When IrRhNiAl3 (space group P3m1) is calculated with MACE-MPA-0 (machine-learned potential), the c44 is 57.62 GPa, the isotropic Poisson ratio (VRH) is 0.344, the aggregate compressional wave velocity VP is 5.693 km/s, the vt (polycrystal) is 2.779 km/s and the Debye temperature derived from elastic moduli is 392.5 K.

We ran EAM (force field) on dhcp palladium (space group P63/mmc) and found that its c44 is 38.54 GPa.

When TiSn3S8 (space group R-3m) is calculated with MACE-MPA-0 (machine-learned potential), the c44 is 22.89 GPa, the isotropic Poisson ratio (VRH) is 0.267, the aggregate compressional wave velocity VP is 4.580 km/s, the vt (polycrystal) is 2.582 km/s and the Debye temperature derived from elastic moduli is 301.1 K.

We ran PET-OMAD-S (machine-learned potential) on Ta4B3 (space group R3m) and found that its c44 is 45.52 GPa, its isotropic Poisson ratio (VRH) is 0.352, its aggregate compressional wave velocity VP is 4.802 km/s, its vt (polycrystal) is 2.293 km/s and its Debye temperature derived from elastic moduli is 325.9 K.

When IrCuAl4 (space group P4/mmm) is calculated with PET-OMat-S (machine-learned potential), the c44 is 44.84 GPa, the isotropic Poisson ratio (VRH) is 0.319, the aggregate compressional wave velocity VP is 5.487 km/s, the vt (polycrystal) is 2.831 km/s and the Debye temperature derived from elastic moduli is 367.1 K.

We ran PET-OMAD-S+D3(BJ) (machine-learned potential) on WZ indium monophosphide and found that its c44 is 26.39 GPa, its isotropic Poisson ratio (VRH) is 0.311, its empirically predicted hardness HV is 4.563 GPa, its aggregate compressional wave velocity VP is 4.736 km/s, its vt (polycrystal) is 2.482 km/s and its Debye temperature derived from elastic moduli is 283.9 K. In experiments on InP (F-43m), the microindentation hardness is 4.1 GPa, the longitudinal speed of sound is 5.16 km/s and the transverse speed of sound is 3.08 km/s. In experiments on InP (zincblende, F-43m), the Poisson's ratio is 0.369 (single crystal, 300 K, stress and transverse strain within {111} plane, from measured elastic constants, ultrasonic wave velocities) and the Debye temperature is 321 K (300 K).

When HfCrN2 (space group P-3m1) is calculated with PET-OMat-S (machine-learned potential), the c44 is 116.7 GPa, the isotropic Poisson ratio (VRH) is 0.267, the aggregate compressional wave velocity VP is 6.205 km/s, the vt (polycrystal) is 3.497 km/s and the Debye temperature derived from elastic moduli is 525.9 K.

When PdCuSn2 (space group P-3m1) is calculated with SevenNet-0 (machine-learned potential), the c44 is 30.28 GPa and the isotropic Poisson ratio (VRH) is 0.420.

When Hg3S2Se (space group P3m1) is calculated with DFT (PBE) (remark: doubtful), the c44 is 12.73 GPa, the isotropic Poisson ratio (VRH) is 0.365, the aggregate compressional wave velocity VP is 2.996 km/s, the vt (polycrystal) is 1.382 km/s and the Debye temperature derived from elastic moduli is 152.4 K.

We ran PET-MAD-S 1.6 (machine-learned potential) on TaNbP2 (space group P-6m2) and found that its c44 is 167.2 GPa.

We ran DFT (PBEsol) on rock-salt hafnium(III) nitride and found that its c44 is 125.5 GPa, its isotropic Poisson ratio (VRH) is 0.255, its aggregate compressional wave velocity VP is 6.083 km/s, its vt (polycrystal) is 3.490 km/s and its Debye temperature derived from elastic moduli is 513.2 K. Experimentally, it has a C44 of 150 GPa (295 K, neutron scattering), a Poisson's ratio of 0.25 (cubic) and a Debye temperature of 421 K (B1, calorimetric, computed per mole of metal atoms, not per mole of all atoms, low-temperature specific heat).

When In2SeS (space group P-3m1) is calculated with PET-OMAD-S+D3(BJ) (machine-learned potential), the c44 is 14.22 GPa and the isotropic Poisson ratio (VRH) is 0.290.

We ran PET-OMat-S (machine-learned potential) on HfWN2 (space group P3m1) and found that its c44 is 13.48 GPa, its isotropic Poisson ratio (VRH) is 0.441, its aggregate compressional wave velocity VP is 4.449 km/s, its vt (polycrystal) is 1.446 km/s and its Debye temperature derived from elastic moduli is 205.9 K.

When KCo2Ga9 (space group P6/mmm) is calculated with MACE-MPA-0 (machine-learned potential), the c44 is 34.29 GPa, the isotropic Poisson ratio (VRH) is 0.283, the aggregate compressional wave velocity VP is 4.028 km/s, the vt (polycrystal) is 2.217 km/s and the Debye temperature derived from elastic moduli is 280.5 K.

When InAl2NP2 (space group P3m1) is calculated with DFT (PBE) (remark: doubtful), the c44 is 34.58 GPa, the isotropic Poisson ratio (VRH) is 0.321, the empirically predicted hardness HV is 5.246 GPa, the aggregate compressional wave velocity VP is 6.071 km/s, the vt (polycrystal) is 3.119 km/s and the Debye temperature derived from elastic moduli is 390.0 K.

We ran SevenNet-0 (machine-learned potential) on In4AlAs5 (space group I-4) and found that its c44 is 22.50 GPa.

When Ge3Sn3N8 (space group R3) is calculated with PET-OMat-S (machine-learned potential), the c44 is 51.53 GPa, the isotropic Poisson ratio (VRH) is 0.302, the empirically predicted hardness HV is 8.454 GPa, the aggregate compressional wave velocity VP is 5.745 km/s, the vt (polycrystal) is 3.057 km/s and the Debye temperature derived from elastic moduli is 426.2 K.

When YSc3In3N7 (space group I4mm) is calculated with PET-OMat-S (machine-learned potential), the c44 is 120.3 GPa.

When TaRu2Ag (space group Fm-3m) is calculated with DFT (PBE), the c44 is 126.7 GPa and the isotropic Poisson ratio (VRH) is 0.374.

We ran PET-OMat-S (machine-learned potential) on Bi2FeAlO6 (space group R3) (remark: not the ground state) and found that its c44 is 48.06 GPa, its isotropic Poisson ratio (VRH) is 0.292, its aggregate compressional wave velocity VP is 4.831 km/s, its vt (polycrystal) is 2.620 km/s and its Debye temperature derived from elastic moduli is 378.7 K.

When MgSnN2 (space group P3m1) is calculated with DFT (PBE) (remark: doubtful), the c44 is 48.77 GPa, the isotropic Poisson ratio (VRH) is 0.287, the aggregate compressional wave velocity VP is 6.208 km/s, the vt (polycrystal) is 3.394 km/s and the Debye temperature derived from elastic moduli is 462.6 K.

When Hg3Se2Te (space group P3m1) is calculated with Stillinger-Weber (force field), the c44 is 15.30 GPa.

We ran PET-MAD-S 1.6 (machine-learned potential) on GePb2C2Sn (space group P3m1) and found that its c44 is 3.72 GPa.

We ran DFT (PBE) on Y2PN (space group P4/mmm) and found that its c44 is 68.12 GPa, its isotropic Poisson ratio (VRH) is 0.202, its aggregate compressional wave velocity VP is 6.571 km/s, its vt (polycrystal) is 4.016 km/s and its Debye temperature derived from elastic moduli is 494.8 K.

When GaAlBi2 (space group P3m1) is calculated with PET-OMat-S (machine-learned potential), the c44 is 16.72 GPa, the isotropic Poisson ratio (VRH) is 0.265, the aggregate compressional wave velocity VP is 3.143 km/s, the vt (polycrystal) is 1.777 km/s and the Debye temperature derived from elastic moduli is 181.9 K.

We ran GFN1-xTB (tight binding) on In3GaAlN5 (space group R3m) and found that its c44 is 32.85 GPa, its isotropic Poisson ratio (VRH) is 0.316, its empirically predicted hardness HV is 5.295 GPa, its aggregate compressional wave velocity VP is 4.872 km/s, its vt (polycrystal) is 2.526 km/s and its Debye temperature derived from elastic moduli is 338.0 K.

We ran SevenNet-l3i5 (machine-learned potential) on PbSiC2 (space group R3m) and found that its c44 is 62.86 GPa.

When MgHgSeTe (space group R3m) is calculated with SevenNet-0 (machine-learned potential), the c44 is 11.56 GPa.

When La3Sn (space group Pm-3m) is calculated with DFT (PBEsol), the c44 is 34.49 GPa, the isotropic Poisson ratio (VRH) is 0.268, the aggregate compressional wave velocity VP is 3.394 km/s, the vt (polycrystal) is 1.911 km/s and the Debye temperature derived from elastic moduli is 203.2 K.

When NbTaGe2 (space group P4/mmm) is calculated with PET-MAD-S 1.6 (machine-learned potential), the c44 is 16.49 GPa, the isotropic Poisson ratio (VRH) is 0.341, the aggregate compressional wave velocity VP is 4.730 km/s, the vt (polycrystal) is 2.326 km/s and the Debye temperature derived from elastic moduli is 297.8 K.

We ran MACE-MPA-0 (machine-learned potential) on Ta2WCo9 (space group R3m) and found that its c44 is 98.06 GPa, its isotropic Poisson ratio (VRH) is 0.297, its aggregate compressional wave velocity VP is 5.638 km/s, its vt (polycrystal) is 3.032 km/s and its Debye temperature derived from elastic moduli is 440.3 K.

We ran DFT (PBE) on WO3 (space group P4/nmm) and found that its c44 is 56.74 GPa.